Q: What does GGA-PBEsol give for trigonal InAl₄BAs₆ in No. 156?
A: The K0 is 73 GPa.

Q: What does r²SCAN give for rhombohedral InGaNAs in No. 160 (under biaxial strain of -3% in the (0001) plane, other dimensions fixed)?
A: The avg. NN distance rNN is 2.164 Å, the shortest In–X distance (X in the first shell) is 2.130 Å and the d_max from In to its first coordination shell is 2.184 Å.

Task: estimate the r²SCAN result for orthorhombic InGa₅PAs₅ in No. 25.
Answer: density 5.183 g cm⁻³, avg. NN distance rNN 2.454 Å, a 4.029 Å, lattice constant b 4.029 Å, lattice constant c 17.15 Å and mean distance between the arsenic site and the 4 closest atoms 2.485 Å

Q: What does GGA-PBEsol give for Mg5SSeTe3 in R3m?
A: The calculated VBM–CBM gap is 1.59 eV.

Task: estimate the PET-MAD-S 1.6 (machine-learned potential) result for trigonal InAl₅P₃Sb₃ in No. 156.
Answer: G_VRH 30.93 GPa, Young's modulus (Voigt–Reuss–Hill average) 79.35 GPa, C11 102.1 GPa, C12 38.32 GPa, C13 35.72 GPa and C33 126.2 GPa

Q: What does r²SCAN+rVV10 give for tetragonal TaNi₄Al₅ in No. 123 (remark: doubtful: it includes the strain energy of another functional's geometry)?
A: The ΔHf is -0.61 eV per atom.

Q: What does HSE06 give for monoclinic KNaZr₂O₆ in No. 8?
A: The ΔHf is -2.57 eV per atom.

Q: What does GGA-PBEsol give for orthorhombic CoGe₂ in No. 64 (ε_biax = +1.5% in the (100) plane)?
A: The D(E) averaged from about 0.4 eV below to about 0.4 eV above EF is 0.467 states/eV per atom, the strain energy is 5.137 meV atom⁻¹ and the mean biaxial stress (tension positive) is 3.808 GPa.

Task: estimate the r²SCAN result for tetragonal Mg₅Zn₂O₇ in No. 139 (P = 2.5 GPa).
Answer: calculated VBM–CBM gap 3.33 eV

Q: What does HSE06 give for tetragonal BaMgZn in No. 129 (using the BaMgAu cell parameters) (remark: doubtful: the average over energy may be far from the value at the Fermi level itself, and can even change the other way)?
A: The D(E) averaged from about 0.2 eV below to about 0.2 eV above EF is 0.563 states/eV per atom.

Task: estimate the HSE06 result for Ga3AlPN3 in Pm (+1.6% uniaxial strain along [100], other dimensions held).
Answer: calculated direct gap Eg,dir 0.629 eV, strain energy 3.358 meV atom⁻¹ and uniaxial stress σ (positive in tension) 5.098 GPa

Task: estimate the GGA-PBEsol result for BaAg2As4 in Fddd (on the lattice of BaAg2P4).
Answer: lowest optical-branch frequency at the BZ center (negative for an imaginary mode) -27.61 cm-1

Q: What does LDA give for cubic ScNi₅ in No. 216 (ε_biax = +0.8% in the (111) plane)?
A: The D(E) averaged from about 0.2 eV below to about 0.2 eV above EF is 1.371 states/eV per atom, the strain energy is 1.620 meV atom⁻¹ and the mean biaxial stress (tension positive) is 2.766 GPa.

Task: estimate the vdW-DF3-opt1 result for orthorhombic ZnIn₂ in No. 65.
Answer: ΔHf 0.11 eV per atom

Task: estimate the GGA-PBEsol result for monoclinic Pt₂AgAu in No. 10 (ε_biax = +2% in the (001) plane).
Answer: D(E) averaged from about 0.2 eV below to about 0.2 eV above EF 0.576 states/eV per atom, avg. Fermi velocity vF 5.377 10⁵ m/s and mean biaxial stress (tension positive) 6.059 GPa

Task: estimate the HSE06 result for orthorhombic ordered Cd₀.₂₅Mg₀.₇₅Te in No. 25.
Answer: calculated VBM–CBM gap 2.72 eV
As measured, Cd0.25Mg0.75Te (alloy, F-43m) has a band gap of 2.8 eV (film).

Q: What does HSE06 give for Sc2PbZrO6 in R3?
A: The calculated VBM–CBM gap is 4.35 eV.

Task: estimate the rVV10 result for triclinic AsS₅F in No. 1.
Answer: a 4.489 Å, lattice constant b 4.538 Å, lattice constant c 8.369 Å, density 2.598 g cm⁻³, avg. NN distance rNN 2.017 Å and average distance from S to the nearest atom 2.090 Å

Q: What does vdW-DF2 give for monoclinic MgCd₂SeSTe in No. 8 (ε_biax = +2% in the (001) plane)?
A: The mean atomic volume is 32.1 Å3/atom.

Q: What does r²SCAN give for tetragonal Sr₂K₂NiO₂Te₂ in No. 139 (remark: not the ground state)?
A: The net spin moment is 0.22 μB per atom.

Task: estimate the r²SCAN result for Li4CuNCl2 in Immm.
Answer: mean atomic volume 15.6 Å3/atom

Q: What does MACE-MPA-0 (machine-learned potential) give for rhombohedral Al₃B₂P₃As₂ in No. 160 (ε_biax = +1.5% in the (0001) plane)?
A: The strain energy is 4.835 meV atom⁻¹ and the mean biaxial stress (tension positive) is 2.808 GPa.

Q: What does r²SCAN give for trigonal ordered In₀.₂₅Al₀.₇₅N in No. 156 ([0001] axis strained uniaxially by +1%) (remark: without LO-TO splitting)?
A: The highest phonon wavenumber at q = 0 (without LO–TO splitting) is 827 cm-1.

Q: What does PET-OMat-S (machine-learned potential) give for tetragonal LaSi₂NbO₈ in No. 119?
A: The mean atomic volume is 12.2 Å3/atom.